DFT results

Compound; Space group; System; Method; Result; experiment
W5Ge3Si7; Fmm2; -1% uniaxial strain along [100]; AM05; calculated electronic band gap 0.00 eV; -
orthorhombic Ca1 F2; Pmc2_1; [100], [010] shear strain component = +3.38%; GW (G0W0@PBE); calculated minimum direct energy gap 10.35 eV; unstrained Ca1 F2 (Fm-3m): smallest direct gap 12.1 eV (far-UV reflectance)
rhombohedral ordered In0.5Al1.5O3; R3; (0001) plane strained biaxially by +2%; PBEsol; "lowest ω_opt(Γ) (< 0 if imaginary) 169.8 cm^-1; mean high-frequency relative permittivity 3.779; direction-averaged n(0) 1.944; extraordinary minus ordinary refractive index -0.042"; -
orthorhombic ordered AgCl0.5Br0.5; Imma; (001) plane strained biaxially by +2.4%; PBE+D3(BJ); calculated electronic band gap 0.63 eV; -
rhombohedral ordered Hf0.25Zr0.25Ti0.5N; R3m; (0001) plane strained biaxially by +3%; AM05; DOS within ~0.2 eV of EF 0.365 states/eV per atom; -
L12-ordered Fe3Pd; -; -; r2SCAN+rVV10; net spin moment 2.25 μB/atom; -
tetragonal ordered Ga0.5Al0.5Bi; P-4m2; uniaxial strain ε = +1% along [001]; PBE; lowest ω_opt(Γ) (< 0 if imaginary) 35.17 cm^-1; -
GeSiC2; P3m1; +1% biaxial strain in the (0001) plane; PBE; "strain energy 3.505 meV/atom; mean biaxial stress (tension positive) 4.953 GPa"; -
rhombohedral Cd1 Na1 O2; R-3m; -; LDA; "DOS within ~0.2 eV of EF 1.385 states/eV per atom; Fermi velocity averaged over the Fermi surface 1.172 10⁵ m/s"; -
NiSi; P63/mmc; -; PBE; V/N 15.5 A^3/atom; NiSi (Pnma): volume 12.15 Å³/atom (diffraction)
orthorhombic Ge1 O6 Si2; C222; +2% equibiaxial strain in (010), other strain components zero; mBJ; electron effective mass m* 0.61 m_e; -
rhombohedral C2 Ca1 Cd1 O6; R-3; +1.5% equibiaxial strain in (10-10), other strain components zero; PBEsol; electron effective mass m* 0.82 m_e; -